Computed values

crystal  space group  system  method  atomic volume [Å^3/atom]  observed
Ti<sub>2</sub>W<sub>2</sub>AlC<sub>3</sub>  No. 156  -  PET-OMAD-S (machine-learned potential)  11.7  -
WSeTe  No. 62  -  rev-vdW-DF2  23.4  -
SnReSSe<sub>3</sub>  No. 156  -2% biaxial strain in the (0001) plane  PBE+D3(BJ)  21.1  -
MgZnO2  P-4m2  +2.4% biaxial strain in the (001) plane  DFT (PBE)  12.4  -
CdO  No. 225  at 16 GPa  SCAN  11.9  CdO (Fm-3m) at ambient pressure: volume = 12.94 Å³/atom (diffraction)
CoNi<sub>3</sub>Si<sub>8</sub>  No. 123  -  GFN1-xTB (tight binding)  14.6  -
ZrTi4N5  I4/m  +1% biaxial strain in the (001) plane  r2SCAN meta-GGA  10.3  -
rutile WO<sub>2</sub>  -  -  DFT (PBE)  11.3  WO2 (P21/c): volume = 11.09 Å³/atom (diffraction)
AlCu  R-3m  -  DFT (PBE)  13.8  AlCu (C2/m): volume = 14.03 Å³/atom (diffraction)
Cd2Hg2ZnSe5  Imm2  -  DFT (PBEsol)  27.2  -
NaLaHfSnO<sub>6</sub>  No. 216  -  DFT (PBE)  13.7  -
CoPt<sub>2</sub>Ni  No. 65  +1% biaxial strain in the (010) plane  PET-OMat-S (machine-learned potential)  13.5  -
L1₁-ordered PtCu  -  +1% uniaxial strain along [0001]  DFT-LDA  13.1  -
HfWC<sub>2</sub>  No. 74  -  DFT (PBE)  11.3  -
TiHfCN  No. 123  -0.8% biaxial strain in the (100) plane  r2SCAN meta-GGA  10.9  -
Sc<sub>6</sub>GaTe<sub>2</sub>  No. 189  -  DFT (PBEsol)  21.7  -
zinc-blende AlP  No. 216  -  PET-OMat-S+D3(BJ) (machine-learned potential)  20.3  -
HgMgS2  P3m1  -  SevenNet-l3i5 (machine-learned potential)  25.1  -
Al<sub>2</sub>Cu  No. 164  -  r2SCAN meta-GGA  14.3  Al2Cu (I4/mcm): volume = 14.96 Å³/atom (diffraction)
PtNiSi<sub>2</sub>  No. 31  +0.75% uniaxial strain along [010]  MACE-MPA-0 (machine-learned potential)  13.8  -
In<sub>6</sub>P<sub>5</sub>As  No. 8  -1% uniaxial strain along [001]  DFT (PBEsol)  25.6  -
rutile SnO2  P42/mnm  -0.8% biaxial strain in the (001) plane  rigid-ion Morse (force field)  11.8  unstrained SnO2 (P42/mnm): volume = 11.92 Å³/atom (diffraction)
GeS<sub>2</sub>  No. 205  -  PBE+D3(BJ)  17.7  GeS2 (I-42d): volume = 22.88 Å³/atom (diffraction)
B6N5Sb  P-6m2  -  rev-vdW-DF2  11.6  -